Calculations on VTaO5 [Pnma, orthorhombic] with HSE06 yield a calculated widest gap near the Fermi level of 3.488 eV and a calculated gap between filled and empty levels of 3.488 eV. With DD-r²SCANH, we obtain for GaS [R-3m] a calculated widest gap near the Fermi level of 2.558 eV and a calculated gap between filled and empty levels of 2.558 eV. When GaS (3-layer polytype, R-3m) is measured, the band gap is 2.55 eV (film, room-temperature photoluminescence). With r²SCAN, we obtain for the (110) surface plane of Co2Fe [C2/m, monoclinic] (13.6 Å thick layer) a work function of 4.19 eV. With PBEsol, we obtain for Cl on the P site (site 2 of 2) in Y6P3TeSe2 [P-1, triclinic] (1/9 substitution) a density of states within about 0.4 eV of the Fermi level of 0.348 states/eV per atom. With r²SCAN, we obtain for ZrFe2O5 [Cmcm, orthorhombic] a largest spin moment on one atom of 3.966 μB. With r²SCAN+D4, we obtain for the (001) surface plane of AlBiO3 [Pcca, orthorhombic] (19.6 Å thick layer) a surface energy of 1.86 J/m2. With OFR2, we obtain for the (100) surface plane of RuYSi [P4/nmm, tetragonal] (18.7 Å thick layer) a density of states within about 0.2 eV of the Fermi level of 0.745 states/eV per atom. With HSE06, we obtain for Te on the P site (site 3 of 3) in Al3NP2 [P-4m2, tetragonal] (1/16 substitution) a calculated widest gap near the Fermi level of 0.632 eV and a calculated gap between filled and empty levels of 0.000 eV.